formula & symmetry & system & experiment & method & remark & result \\
\hline
ZrWAlC & P-3m1 & P3m1 ordered phase, 17% dissimilar pairs & - & PBEsol & - & ΔHf -0.4 eV per atom \\
FeSbO4 & F222 & +0.8% biaxial strain in the (100) plane & - & LDA+U & - & largest atomic spin magnetic moment 4.012 μ_B \\
CrRuO3 & R3c & - & - & SCAN & not the ground state & average electron effective mass 1.78 m_e \\
BiSb & P21/m & -1% uniaxial strain along [001] & - & PBE+D3 & - & atomic volume 33 Å^3/atom \\
BaGe6N8 & Imm2 & - & - & PET-MAD-S 1.6 (machine-learned potential) & without LO-TO splitting & maximum zone-center phonon frequency (no LO-TO splitting) 901 cm-1 \\
Sc3CoB2C2 & Imm2 & +1% biaxial strain parallel to (010) & - & PBEsol & - & a 3.513 Å; unit cell dimension b 4.368 Å; c lattice constant 12.25 Å; calculated density 4.229 g/cc; mean NN distance 1.919 Å; shortest Co–neighbor distance in the first coordination shell 2.055 Å \\
MnFeTi4O8 & F-43m & -1% biaxial strain parallel to (001) & - & PBEsol & - & net spin moment 0.5 Bohr magnetons per atom \\
ordered In0.5Ga0.5AlSe3 & R3 & - & - & r2SCAN+D3(BJ) & - & harmonic average of the effective mass of holes over crystal directions 0.511 m_e \\
ZnSiN2 & R3m & at 10 GPa & - & r2SCAN & - & calculated bandgap 1.4 eV \\
ordered Ti0.5Zr0.5O2 & P-4m2 & - & - & MACE-MPA-0 (machine-learned potential) & - & atomic volume 11 Å^3/atom \\
vacancy-ordered double perovskite Rb2SnCl6 & - & - & optical gap = 4.42 eV (powder, diffuse reflectance) & r2SCAN0 & - & calculated smallest direct gap 4.866 eV \\
WSSe & P-6m2 & -1% biaxial strain parallel to (0001) & - & PBE+D3(BJ) & - & a 3.180 Å; c lattice constant 12.50 Å; calculated density 8.946 g/cc; mean NN distance 2.466 Å; shortest Se–neighbor distance in the first coordination shell 2.518 Å; longest center-to-vertex distance in the Se coordination polyhedron 2.518 Å \\
ZrVN2 & Pmmn & - & - & PBE & - & net spin moment 0.3 Bohr magnetons per atom \\
RhAuRuAl & Pmmm & 9 GPa & - & PBEsol & - & a 3.180 Å; unit cell dimension b 4.143 Å; c lattice constant 4.192 Å; calculated density 12.86 g/cc; mean NN distance 2.612 Å; ⟨dNN⟩ (Rh site, 12-fold coordination) 2.730 Å \\
TiGeSi2N4O2 & P1 & +1% uniaxial strain along [010] & - & PBE & - & harmonic average of the effective mass of holes over crystal directions 2.701 m_e; total energy per atom referenced to zero strain 0.582 meV atom⁻¹; uniaxial stress σ (positive in tension) 1.456 GPa \\
wurtzite MgO & - & - & - & LDA & - & average electron effective mass 0.34 m_e \\
ordered Mg0.5Zn0.5Al2O4 & F-43m & +2.4% biaxial strain parallel to (001) & - & rigid-ion Morse (force field) & - & total energy per atom referenced to zero strain 6.729 meV atom⁻¹; mean in-plane stress (negative in compression) 4.665 GPa \\
Ag2PbPBr & Cmmm & - & - & LDA & - & lowest zone-center optical phonon frequency (negative if imaginary) -169.2 cm-1 \\
ordered Cd0.5Hg0.5S0.5Te0.5 & P3m1 & +0.8% biaxial strain parallel to (0001) & - & PBEsol & without LO-TO splitting & maximum zone-center phonon frequency (no LO-TO splitting) 255 cm-1 \\
ScAgCrO4 & Imma & - & - & r2SCAN & - & net spin moment 0.3 Bohr magnetons per atom \\
cubic RbPbBr3 & Pm-3m & - & - & SCAN & - & harmonic average of the effective mass of holes over crystal directions 0.160 m_e \\
TaW2Mo2C5 & P-6m2 & - & - & PBEsol & - & atomic volume 10 Å^3/atom \\
TiS2 & P-3m1 & - & - & PBE+D3(BJ) & - & electronic DOS g(EF) 0.174 states/eV per atom; mean magnitude of the group velocity on the Fermi surface 3.070 10⁵ m/s \\
HfSnSe4 & P-3m1 & -1.6% biaxial strain parallel to (0001) & - & PBE+D3(BJ) & - & strain perpendicular to the (0001) plane 0.896 % \\
TlNa2AgO2 & I4mm & - & - & PBE+D3 & - & calculated smallest direct gap 1.376 eV \\
TiGe3O8 & Immm & at the lattice parameters of TiSi3O8 & - & PBE & without LO-TO splitting & maximum zone-center phonon frequency (no LO-TO splitting) 958 cm-1 \\
ordered Sr0.5Ca0.5TiO3 & I4mm & - & - & MACE-MPA-0 (machine-learned potential) & - & ΔHf -3.3 eV per atom \\
HfSnO4 & Pmn21 & 20 GPa & - & PET-MAD-S 1.6 (machine-learned potential) & - & atomic volume 11 Å^3/atom \\
GaN & P63/mmc & - & GaN (P63mc): volume = 11.52 Å³/atom (diffraction) & MACE-MPA-0 (machine-learned potential) & - & atomic volume 10 Å^3/atom \\
ZrHf2C2N & P3m1 & - & - & MACE-MPA-0 (machine-learned potential) & - & second-order elastic constant C44 192.0 GPa; Poisson's ratio νH in the Hill approximation 0.221; polycrystalline P-wave velocity 6.925 km s⁻¹; shear sound speed (polycrystalline) 4.147 km s⁻¹; elastic Debye temperature θD 590.2 K \\
ordered GeS0.25Se0.75 & Pm & -0.8% biaxial strain parallel to (001) & - & rev-vdW-DF2 & - & a 4.354 Å; unit cell dimension b 3.807 Å; c lattice constant 10.94 Å; calculated density 5.124 g/cc; mean NN distance 2.538 Å; shortest Ge–neighbor distance in the first coordination shell 2.437 Å \\
ZrTaNbN3 & Imm2 & +1% strain along the [100] axis, no transverse cell relaxation & - & PBE & - & mean NN distance 2.217 Å; shortest Nb–neighbor distance in the first coordination shell 2.236 Å; longest center-to-vertex distance in the Nb coordination polyhedron 2.338 Å \\